DFT results

## orthorhombic Sc5AlN6 [Cmmm]
PBEsol results
atomic volume: 10.8 A^3/atom

## tetragonal MgAs2 [I4122], at 1 GPa
mBEEF results
atomic volume: 23.6 A^3/atom

## orthorhombic LaScO3 [Pnma], +0.8% biaxial strain in the (001) plane
HSE06 results
atomic volume: 13.4 A^3/atom
measured: unstrained LaScO3 (Pnma): volume 13.31 Å³/atom (diffraction)

## orthorhombic BaCu2HfS4 [I222], -2.4% uniaxial strain along [100]
r2SCAN results
atomic volume: 23.9 A^3/atom

## Ag2InGaTe4 [I-4], at 8 GPa
HSE06 results
atomic volume: 28.4 A^3/atom

## trigonal TeSbBr [P3m1]
HSE06+D3(BJ) results
atomic volume: 31.0 A^3/atom

## monoclinic Al2Sc3N5 [C2/m]
mBEEF results
atomic volume: 10.3 A^3/atom

## tetragonal Cu2HgSiSe4 [I-42m], -3% biaxial strain in the (001) plane
PET-OMAD-S (machine-learned potential) results
atomic volume: 21.6 A^3/atom

## orthorhombic Hg3ZnS2Te2 [Pmm2], +1.2% biaxial strain in the (001) plane
PET-OMat-S+D3(BJ) (machine-learned potential) results
atomic volume: 28.7 A^3/atom

## trigonal GaAlBAs3 [P3m1], at 5 GPa
WC results
atomic volume: 18.8 A^3/atom

## orthorhombic HZO [Pmn21], +1.5% uniaxial strain along [100]
r2SCAN results
atomic volume: 10.1 A^3/atom

## Cd4STe3 [Amm2]
r2SCAN results
atomic volume: 32.6 A^3/atom

## In2Te [Cmcm], +2% biaxial strain in the (100) plane
vdW-DF-cx results
atomic volume: 31.5 A^3/atom

## cubic NbRhPb [F-43m]
PBEsol results
atomic volume: 20.0 A^3/atom

## orthorhombic Cu2CdSiTe2S2 [Fmm2]
HSE06 results
atomic volume: 23.6 A^3/atom

## monoclinic Mg2Nb2O7 [C2/m]
r2SCAN results
atomic volume: 13.5 A^3/atom

## rhombohedral In2Al3P5 [R3m]
PBEsol results
atomic volume: 22.3 A^3/atom

## ZrAgAu [I4mm]
AM05 results
atomic volume: 18.2 A^3/atom

## orthorhombic Mg3Hf3NiPd5 [Cmm2], at 4 GPa
HSE12s results
atomic volume: 16.6 A^3/atom

## monoclinic Sb4Se3Te3 [Cm]
r2SCAN+D3(BJ) results
atomic volume: 30.0 A^3/atom

## hexagonal AgCuAl2O4 [P-6m2], -1.2% biaxial strain in the (0001) plane
LDA+U results
atomic volume: 9.9 A^3/atom

## cubic ScZrRuPt [F-43m], +1% biaxial strain in the (001) plane
SOGGA results
atomic volume: 16.9 A^3/atom

## Na2PbI4 [Cmmm]
r2SCAN results
atomic volume: 39.1 A^3/atom

## tetragonal silver aluminum diselenide [P-4m2]
r2SCAN results
atomic volume: 24.5 A^3/atom
measured: AgAlSe2 (I-42d): volume 23.83 Å³/atom (diffraction)